{"formula": "BiAgCs2Cl6 double perovskite", "case": "-1.6% (001) biaxial strain", "xc": "r2SCAN+D3(BJ)-ATM", "remark": "without LO-TO splitting", "highest Γ-point phonon frequency [1/cm]": 293, "measured": "unstrained BiAgCs2Cl6 (Fm-3m): highest zone-centre phonon = 280 cm⁻¹ (single crystal, Raman spectroscopy at 532 nm)"}
{"formula": "Ir2HfSc", "sg": "P4/mmm, No. 123", "xc": "MS1", "DOS within ~0.2 eV of EF [states/eV per atom]": 0.421, "average Fermi velocity [10⁵ m/s]": 5.321}
{"formula": "HfTi2In", "sg": "P4/mmm", "xc": "hybrid DFT (HSE06)", "ΔHf [eV/atom]": -0.11}
{"formula": "ordered In0.8Al0.2P", "sg": "I-4m2, No. 119", "xc": "MACE-MPA-0+D3(BJ) (machine-learned potential)", "cell volume per atom [Å³ per atom]": 24.7}
{"formula": "WMoGa2O8F2", "sg": "P-4m2, No. 115", "xc": "PET-OMat-S+D3(BJ) (machine-learned potential)", "cell volume per atom [Å³ per atom]": 13.4}
{"formula": "Ti2ZrN", "sg": "Cmmm, No. 65", "case": "cell parameters taken from ZrTi2O", "xc": "DFT (LDA)", "theoretical band gap Eg [eV]": 0.00}
{"formula": "RuCd2", "sg": "P4/mmm", "xc": "rSCAN", "net spin moment [Bohr magnetons per atom]": 0.16}
{"formula": "ordered In1.5Ga0.5Te3", "sg": "R3, No. 146", "xc": "DFT-PBEsol", "DOS within ~0.2 eV of EF [states/eV per atom]": 0.161}
{"formula": "Zn3Ni2PtZr3", "sg": "P-62m, No. 189", "xc": "DFT-PBEsol", "ΔHf [eV/atom]": -0.56}
{"formula": "CsYSe2", "sg": "R3m", "xc": "DSH", "theoretical minimum direct energy gap [eV]": 3.875}
{"formula": "In2SbPS6", "sg": "Pmn21", "xc": "PBEsol+D3", "mh* (harmonic average over directions) [m_0]": 1.074}
{"formula": "PtS", "sg": "P42/mmc, No. 131", "xc": "LAK", "cell volume per atom [Å³ per atom]": 19.3, "measured": "volume = 18.36 Å³/atom (diffraction)"}
{"formula": "Cd2Zn3S2Se3", "sg": "Imm2", "xc": "MACE-MPA-0 (machine-learned potential)", "ΔHf [eV/atom]": -0.69}
{"formula": "VPd2Ag", "sg": "P4/mmm", "xc": "DFT-PBEsol", "cell volume per atom [Å³ per atom]": 14.6}
{"formula": "AuAs", "sg": "P-3m1, No. 164", "xc": "DFT (LDA)", "remark": "doubtful", "average Fermi velocity [10⁵ m/s]": 7.930}
{"formula": "Fe2Mn", "sg": "Cmcm, No. 63", "xc": "DFT (r2SCAN)", "lowest zone-centre optic mode frequency (negative when imaginary) [1/cm]": 167.0}